antifluorite dirubidium telluride, -1% uniaxial strain along [001] by DFT (LDA) -> theoretical band gap 1.8 eV [experimental value: unstrained Rb2Te (phase not stated): band gap 3.3 eV]
hafnium monosulfide in P-6m2, on the lattice of TiS by DFT (r2SCAN) -> theoretical band gap 0.0 eV
GaN3ScY in P3m1 by GW (G0W0 from PBEsol) -> theoretical band gap 1.6 eV
zincblende carborundum, +2% uniaxial strain along [001] by DFT-PBE -> theoretical band gap 1.3 eV [experimental value: unstrained SiC (3C, F-43m): band gap 2.23 eV (298 K, indirect)]
antifluorite dipotassium monosulfide by HSE06@PBE -> theoretical band gap 3.4 eV
YGaN2 in P-4m2, at 2.5 GPa by GW (G0W0 from LDA) -> theoretical band gap 1.4 eV
AlCu3La2O6 in C2/m by DFT-PBEsol -> theoretical band gap 2.1 eV
sodium hexafluorophosphate in Fm-3m, +1.5% biaxial strain in the (001) plane by DFT-PBEsol -> theoretical band gap 7.1 eV
HgMg3Se4 in P-43m by rev-vdW-DF2 -> theoretical band gap 1.2 eV
gamma-copper monoiodide in F-43m by HSE03 -> theoretical band gap 2.4 eV [experimental value: band gap 2.95 eV]
D022 TaNi3 in I4/mmm by DFT (r2SCAN) -> theoretical band gap 0.0 eV
1T-stannic sulfide, at 1 GPa by hybrid DFT (HSE06) -> theoretical band gap 1.9 eV [experimental value: SnS2 (P-3m1): band gap 2.28 eV (single crystal, p-type, halogen-free vapor transport, 5% excess sulfur)]
CsCl-type CaHg by DFT (LDA) -> theoretical band gap 0.0 eV [experimental value: band gap 0 eV (B2 (CsCl type), a metal, no gap)]
altaite (lead monotelluride), +1.5% biaxial strain in the (001) plane by GLLB-SC -> theoretical band gap 1.4 eV [experimental value: unstrained PbTe (rock salt, Fm-3m): band gap 0.19 eV (4 K, earlier experiment)]
NiRuSi2Zr in I-4m2 by LAK -> theoretical band gap 0.0 eV
KZnAs in P63/mmc by HSE06@PBE -> theoretical band gap 1.2 eV
Ag2CuIn in P-6m2 by DFT-PBE -> theoretical band gap 0.0 eV
boron nitride in F-43m, -0.5% biaxial strain in the (111) plane by GW (G0W0 from PBE) -> theoretical band gap 6.1 eV [experimental value: unstrained BN (zincblende, F-43m): band gap 6.4 eV (300 K)]
zincblende gallium monophosphide, +0.75% biaxial strain in the (001) plane by PBEsol0 -> theoretical band gap 2.7 eV [experimental value: unstrained GaP (F-43m): band gap 2.24 eV (300 K)]
Al2AsP in P3m1, +1.2% biaxial strain in the (11-20) plane by GW (G0W0 from PBE) -> theoretical band gap 2.2 eV
CaMg2Sb2 in P-3m1 by GLLB-SC -> theoretical band gap 1.7 eV
InGaN2 in R3m by SCAN -> theoretical band gap 0.5 eV [experimental value: In0.5Ga0.5N (alloy, wurtzite, P63mc): band gap 1.75 eV (film, 295 K, optical absorption)]
AlIn2P2Sb in I-4m2, on the lattice of In2AlAs2Sb by revTPSS -> theoretical band gap 0.2 eV
Zr3NbN4 in Pm-3m by DFT-PBE -> theoretical band gap 0.0 eV
MgLi2In in Fm-3m, on the lattice of MgAg2In by DFT (LDA) -> theoretical band gap 0.0 eV
griceite (lithium fluoride), at 12 GPa by GW (G0W0 from PBE) -> theoretical band gap 15.2 eV [experimental value: LiF (Fm-3m) at ambient pressure: band gap 13.6 eV (direct)]
CuAu-ordered AsGa2P, -3% biaxial strain in the (001) plane, other dimensions held by hybrid DFT (HSE06) -> theoretical band gap 1.6 eV [experimental value: unstrained AsGa2P (alloy, F-43m): band gap 2.0 eV (300 K)]
lead(II) titanate in P4mm, +1% biaxial strain in the (001) plane by mBJ -> theoretical band gap 2.4 eV
delafossite CuLaO2 in R-3m by HSEsol -> theoretical band gap 3.8 eV
monoclinic ZrO2 in P21/c, at 12 GPa by DFT (LDA) -> theoretical band gap 4.1 eV [experimental value: ZrO2 (P21/c) at ambient pressure: band gap 5.5 eV]
Ir2Sb in Fm-3m by DFT (r2SCAN) -> theoretical band gap 0.0 eV
BaFe2P2 in I4/mmm by WC -> theoretical band gap 0.0 eV